First-principles data

* BaBiF6 in P1, triclinic: hybrid DFT (HSE06) computed band gap 2.55 eV
* Ta2Ni3Ir2Pt in Pm, monoclinic: DFT (r2SCAN) density 16.96 g/cm³, cohesive energy 6.78 eV/atom, states at Fermi level 0.368 per eV per atom
* CdZnV4O8 in I-4, tetragonal: hybrid DFT (HSE06) volume 11.2 Å³ per atom
* MnZnGe in Pnma: DFT (r2SCAN) magnetic moment 0.00 μB per atom
* NiGa3 in P4/mmm, tetragonal: DFT (r2SCAN) volume 14.8 Å³ per atom
* Ni3PaS4 in Pm-3n, cubic: DFT (r2SCAN) magnetic moment 0.00 μB per atom
* RbCu2VS4 in Ama2: r2SCAN+rVV10 volume 22.1 Å³ per atom; vs observed: volume 22.71 Å³/atom (293 K, diffraction)
* Tl2PbSnS4 in P21: r2SCAN+rVV10 shear modulus 9 GPa, Young's modulus 26 GPa
* InTiBr3 in C2/m: r2SCAN+U+rVV10 (remark: the magnetic order is undecided) largest atomic moment 1.65 μB, magnetisation 0.16 T, lead of parallel spins over the best other order 0.0 meV per magnetic atom
* NiNb2O6 in P4_2/mnm, tetragonal: r2SCAN+U volume 11.3 Å³ per atom; vs observed: NiNb2O6 (Pbcn): volume 11.09 Å³/atom (diffraction)
* W5IrC4 in R-3m, rhombohedral: DFT (r2SCAN) formation energy -0.13 eV per atom
* Li5Nd4C in I4mm, tetragonal: r2SCAN+rVV10 density 4.06 g/cm³, states at Fermi level 0.637 per eV per atom
* Gd2CdSe4 in Fd-3m, cubic: DFT (r2SCAN) volume 29.5 Å³ per atom
* Tl2TiCl5 in P4/mmm: r2SCAN+U+rVV10 largest atomic moment 0.82 μB, magnetisation 0.00 T, lead of parallel spins over the best other order -12 meV per magnetic atom
* BeCO3·H2O in Pc, monoclinic: hybrid DFT (HSE06) computed least direct gap 7.21 eV, density 1.91 g/cm³, energy above competing phases 46 meV/atom
* TiTaV2C4 in I4/mmm, tetragonal: DFT (r2SCAN) density 7.99 g/cm³, cohesive energy 7.22 eV/atom, states at Fermi level 0.47 per eV per atom